Simulation summary

At the PBEsol level, the scandium aluminum indium telluride ScAlInTe4 in Imma shows an average volume per atom of 30.4 Å³ per atom. According to PBEsol, MgAg3In3 intermetallic in R-3 has an average volume per atom of 21.6 Å³ per atom. At the EAM (force field) level, TiCu9 intermetallic in C2/m shows an average volume per atom of 12.4 Å³ per atom. According to MACE-MPA-0 (machine-learned potential), MgPd2Al2 intermetallic in P-1 has an average volume per atom of 16.4 Å³ per atom. At the PBEsol level, Ta8Ga2AlGeC4 in Imm2 shows an average volume per atom of 14.0 Å³ per atom. At the r2SCAN level, BaSrCd3Hg intermetallic in R3m shows an average volume per atom of 29.0 Å³ per atom. At the PBEsol level, the magnesium zinc molybdenum oxide MgZnMo2O8 in P2 shows an average volume per atom of 10.9 Å³ per atom. According to PET-OMat-S (machine-learned potential), Ru2Ga intermetallic in P21/m has an average volume per atom of 13.9 Å³ per atom. According to PBEsol, L21 TiPd2In has an average volume per atom of 16.1 Å³ per atom. According to PBEsol, Ag1 Ge1 P1 S1 in R3m has an average volume per atom of 21.1 Å³ per atom. At the PET-OMat-S (machine-learned potential) level, Mg8Ru4Al3In in Imm2 shows an average volume per atom of 18.3 Å³ per atom. At the PET-OMat-S (machine-learned potential) level, the molybdenum cobalt nickel silicide Mo3CoNi2Si3 in Imm2 shows an average volume per atom of 14.6 Å³ per atom. At the r2SCAN level, TaNi2Au in Fmmm shows an average volume per atom of 13.7 Å³ per atom. At the HSE06 level, Hg1 K2 Se1 Te1 in P21/m shows an average volume per atom of 38.6 Å³ per atom. At the SevenNet-0 (machine-learned potential) level, Cd2HgO3 in Imm2 shows an average volume per atom of 17.5 Å³ per atom. At the SOGGA11 level, Zr2Au2In intermetallic in P42/mnm shows an average volume per atom of 20.6 Å³ per atom. According to OFR2, Sc3Hf intermetallic in Pmmn has an average volume per atom of 23.4 Å³ per atom. At the PBEsol level, TaMn2Cr3 intermetallic in Amm2 shows an average volume per atom of 12.0 Å³ per atom. According to PBEsol, Hg2Al5In3Sb8Te2 in Pm has an average volume per atom of 31.8 Å³ per atom. At the r2SCAN level, the titanium aluminum nitride Ti3AlN in Cmcm shows an average volume per atom of 13.8 Å³ per atom. At the PBEsol level, Ta3Ru2Al intermetallic in P4/mmm shows an average volume per atom of 16.0 Å³ per atom. According to PBEsol, Mg2Zn8Se2Te5S3 in Pm has an average volume per atom of 24.7 Å³ per atom. According to PET-OMat-S (machine-learned potential), P1 Sc1 Se1 Zr1 in R3m has an average volume per atom of 19.8 Å³ per atom. According to PBEsol, the magnesium cadmium sulfide Mg2Cd3S5 in Imm2 has an average volume per atom of 23.8 Å³ per atom. According to r2SCAN+D3(BJ), Hf1 Se2 Te4 Ti1 Zr1 in Cm has an average volume per atom of 28.0 Å³ per atom. At the PET-OMat-S (machine-learned potential) level, MnPdNiGa intermetallic in I-4m2 shows an average volume per atom of 13.5 Å³ per atom. At the PET-OMat-S (machine-learned potential) level, Ge in C2/m shows an average volume per atom of 19.7 Å³ per atom. Measurements on Ge (Fd-3m) find a volume of 22.63 Å³/atom (298 K, diffraction). According to r2SCAN, Mg6Pd2AlGa in Pmm2 has an average volume per atom of 19.0 Å³ per atom. According to r2SCAN, La2Cu3Al intermetallic in P63/mmc has an average volume per atom of 19.4 Å³ per atom. At the PET-OMat-S (machine-learned potential) level, ScZrIr2 intermetallic in P4/mmm shows an average volume per atom of 17.5 Å³ per atom. At the MEAM (force field) level, Ti4Co3 intermetallic in P63/m shows an average volume per atom of 13.5 Å³ per atom. According to PBEsol, Hg3ZnSe4 in I-42m has an average volume per atom of 27.0 Å³ per atom.